HSE06+D3 gives C3BrN (P21/m) (at 2 GPa) a calculated band gap of 4.47 eV.
DFT (r2SCAN) gives InAl6P6Sb (R3m) (on the lattice of GaAl6P6Sb) (remark: doubtful: the gap is so narrow that the bands may be crossed or inverted) a calculated band gap of 0.08 eV.
DFT (r2SCAN) predicts that Ge2Si5C (P3m1) (at 12 GPa) has a calculated band gap of 0.00 eV.
hybrid DFT (HSE06) gives Hg2AuAg3O8 (P-1, triclinic) (-1% uniaxial strain along [100]) a calculated band gap of 1.95 eV.
DFT (r2SCAN) gives NbMnAl (P63/mmc) (on the lattice of NbMnGa) a calculated band gap of 0.00 eV.
HSE12s predicts that CrB (Cmcm, orthorhombic) (+3% shear strain between [001] and [010]) has a calculated band gap of 0.00 eV. Experimentally, unstrained CrB (orthorhombic, Bf type, Cmcm) has a band gap of 0 eV (metallic, no gap).
DD-r2SCANH predicts that γ-glycine (C2H5NO2) (at 2 GPa) has a calculated band gap of 9.37 eV. Experiment gives C2H5NO2 (P31) at ambient pressure an optical gap of 4.86 eV (UV-vis transmission).
DFT-PBEsol gives Hf3C2Sb (P63/mmc, hexagonal) (+1.5% biaxial strain in the (0001) plane, other dimensions held) a calculated band gap of 0.00 eV.
DD-r2SCANH gives AsSeI (P-1, triclinic) (on the lattice of AsSI) a calculated band gap of 1.34 eV.
DFT-PBEsol predicts that TaTiO4 (I-4m2, tetragonal) has a calculated band gap of 0.00 eV.
PBEsol+DMFT gives Ga5Fe10Si (Immm, orthorhombic) a calculated band gap of 0.00 eV.
SOGGA gives Pd3Pt12Co (P4/mmm, tetragonal) a calculated band gap of 0.00 eV.
AM05 gives InV2FeN (P4/mmm, tetragonal) (on the lattice of FeCo2InN) a calculated band gap of 0.00 eV.
DFT (LDA) predicts that C10H14N4O3 (P-1, triclinic) has a calculated band gap of 2.48 eV.
HSE06+D3 predicts that AuS2Cl (C2221) (remark: doubtful: the k-points may have missed a band edge, or a crossing of bands) has a calculated band gap of 1.74 eV.
r2SCANh gives Pb5HgS3Te3 (P3m1) a calculated band gap of 0.94 eV.